Computed values

We ran rSCAN on ZrTaCoSi₂ in I-4m2 and found that its magnetization M is 0.4 μB/atom.
When NaGaSbH in P6₃mc is calculated with GGA-PBEsol, the minimum optical phonon frequency ω_min at the Γ point (imaginary modes negative) is 37.25 cm-1, the strong-absorption edge at α = 10 × 10⁴ cm⁻¹ is 2.050 eV, the R(589 nm) is 38.12 %, the refractive index at 589 nm is 4.158, the extinction coefficient at 589 nm is 0.524 and the refractive index at 193 nm is 0.896.
We ran r²SCAN on Ti₂CuAl₃ in P6₃/mmc (+1.2% shear strain between [11-20] and [0001]) (remark: doubtful) and found that its strain energy is 0.602 meV/atom and its shearing stress (τ) is 1.063 GPa.
We ran LAK on CoNi₃Ge₂ in P4mm and found that its theoretical VBM–CBM gap is 0.0 eV.
When GdCoGe₃ in I4mm is calculated with optB86b-vdW+U+SOC, the density of states within about 0.2 eV of the Fermi energy is 0.324 states/eV per atom, the maximum site-projected spin moment is 6.853 μB and the maximum on-site orbital magnetic moment (absolute value) is 0.005 μB.
When LuNiGa₅ in P4/mmm is calculated with HSE06, the mean atomic volume is 17 A^3/atom.
When C₁₀H₆N₄O₄ in Fmmm (at 0.5 GPa) is calculated with vdW-DF3-opt1, the mean atomic volume is 9 A^3/atom. In experiments on C10H6N4O4 (Fmmm) at ambient pressure, the volume is 9.86 Å³/atom (293 K, diffraction).
We ran GGA-PBEsol on Mg4ScAlO7 in P63/mmc and found that its CBM effective mass is 0.43 m₀.
When KMnCl₃ in Pm-3m (at 4 GPa) is calculated with PBEsol+U, the maximum site-projected spin moment is 4.455 μB. Experiment gives KMnCl3 (β, Pnma) at ambient pressure an ordered moment of 3.78 μB (for Mn, spiral magnetic structure).
We ran GGA-PBEsol on CoB₂O₄ in C2/c (spins 90° spiral) and found that its average distance from each atom to its closest neighbor is 1.543 Å.
When Co4CuSe8 in F-43m (-0.5% biaxial strain in the (111) plane) is calculated with GAM, the mean atomic volume is 20 A^3/atom.
We ran LDA on TiCoGe in P-62m (at 10 GPa) and found that its density of states within about 0.2 eV of the Fermi energy is 0.873 states/eV per atom and its maximum site-projected spin moment is 0.000 μB.